orthorhombic MnPtSi [Pnma], no spin / DFT-r2SCAN / volume 13 Å³/atom
monoclinic ordered Cs0.5Na0.5LaO2 [P2_1/m] / r2SCAN+rVV10 / formation energy -2.8 eV/atom
tetragonal CaCdF4 [P4/mmm] / DFT-r2SCAN / electronic permittivity 2.40 / lowest optical vibration at Γ 122 cm⁻¹ / highest vibration at Γ, with the longitudinal shift 445 cm⁻¹
CrB-type ScGa / DFT-r2SCAN / formation energy -0.7 eV/atom
LiTiPdGa [F-43m], temperature: 300, doping: 20 / a constant relaxation time in r2SCAN with spin-orbit coupling / Seebeck coefficient with 10²⁰ electrons per cm³ at 300 K from the bands alone -309 μV/K / Seebeck coefficient with 10²⁰ holes per cm³ at 300 K from the bands alone 321 μV/K
hexagonal BaMg3Pt2 [P6/mmm] / DFT-r2SCAN / formation energy -0.6 eV/atom
hexagonal MoBeB [P-6m2] / DFT-r2SCAN / shear modulus 212.3 GPa / Young's modulus 502 GPa
rhombohedral Gd3CNH2 [R3m] / DFT-r2SCAN / magnetic moment 3.0 μB/atom
trigonal BiCuS2 [P-3m1] / DFT-r2SCAN / density 6.30 g/cm³ / energy above competing phases 45 meV/atom / cohesive energy 3.34 eV/atom [experimental value: BiCuS2 (emplectite, Pnma): density 6.38 g/cm³ (298 K, specific gravity)]
trigonal Mn3Cu4Au2Al3 [P-3m1] / DFT-r2SCAN / largest atomic moment 3.86 μB / magnetisation 0.82 T / size of the spin polarisation at Fermi level 23 % / lead of parallel spins over the best other order 50 meV per magnetic atom
K2MnVO5 [Ima2] / r2SCAN+U / formation energy -2.1 eV/atom
LuPt [Pm-3m] / DFT-PBE / density 15.20 g/cm³ / energy above competing phases 40 meV/atom / cohesive energy 6.08 eV/atom / states at Fermi level 0.51 per eV per atom
CsInSn2Te6 [P-31m] / HSEsol / magnetic moment 0.0 μB/atom
tetragonal Cs2GdAlO4 [I-4] / DFT-r2SCAN (remark: the magnetic order is undecided) / largest atomic moment 6.79 μB / magnetisation 0.50 T / lead of parallel spins over the best other order 0.0 meV per magnetic atom
monoclinic Cs3Mn6Te8 [C2] / DFT-PBE / formation energy -0.5 eV/atom
tetragonal HgF [I4/mmm] / DFT-r2SCAN / density 9.87 g/cm³ / energy above competing phases -102 meV/atom / cohesive energy 2.03 eV/atom [experimental value: density 8.73 g/cm³]
rhombohedral YMo(BO3)2 [R-3] / r2SCAN+U / density 4.56 g/cm³ / energy above competing phases 18 meV/atom
monoclinic Na3BiO4 [C2/c] / DFT-PBE / calculated band gap 0.9 eV [experimental value: Na3BiO4 (monoclinic, P2/c): band gap 2.61 eV (powder)]
monoclinic Cs2CoCrS4 [C2] / r2SCAN+rVV10 / formation energy -1.1 eV/atom
CsPrSe2 [R-3m] / DFT-PBE (remark: 4f moments left out) / magnetic moment 0.0 μB/atom
CoCl2 [Pnnm] / DFT-HSE06 / calculated least direct gap 3.94 eV [experimental value: CoCl2 (R-3m): optical gap 3.35 eV (single crystal, charge-transfer absorption edge)]
tetragonal CsFeO2 [I-42d] / r2SCAN+U / density 4.94 g/cm³ / energy above competing phases -107 meV/atom
monoclinic La2BrCl2 [C2/m] / DFT-r2SCAN / electronic permittivity by r2SCAN 8.37
monoclinic Eu8Cl15F [Pm] / r2SCAN+rVV10 / volume 24 Å³/atom
monoclinic ordered PbTe0.5Se0.5 [Pm] / DFT-HSE06 / calculated band gap 0.8 eV [experimental value: PbTe0.5Se0.5 (alloy, Fm-3m): band gap 0.3 eV (300 K, optical gap)]
triclinic Cd(OH)Cl·2H2O [P1] / r2SCAN+rVV10 / calculated band gap 3.5 eV
tetragonal Ba3Yb2O5Te [P4/mmm] / the free ion's multiplets / free f ion's effective moment at 300 K 4.5 μB
tetragonal LiCuFeF6 [P4_2nm] / DFT-PBEsol / volume 11 Å³/atom
Y3Mn2As2F7 [Immm] / r2SCAN+U / density 4.36 g/cm³
rhombohedral Sc2MnCo3 [R-3m] / DFT-PBE / largest atomic moment 2.14 μB / magnetisation 0.45 T / size of the spin polarisation at Fermi level 21 % / lead of parallel spins over the best other order 11 meV per magnetic atom
FeTe [Amm2] / DFT-r2SCAN / volume 22 Å³/atom [experimental value: FeTe (P63/mmc): volume 17.67 Å³/atom (diffraction)]
triclinic Na5Co3O8 [P1] / r2SCAN+U / calculated least direct gap 0.88 eV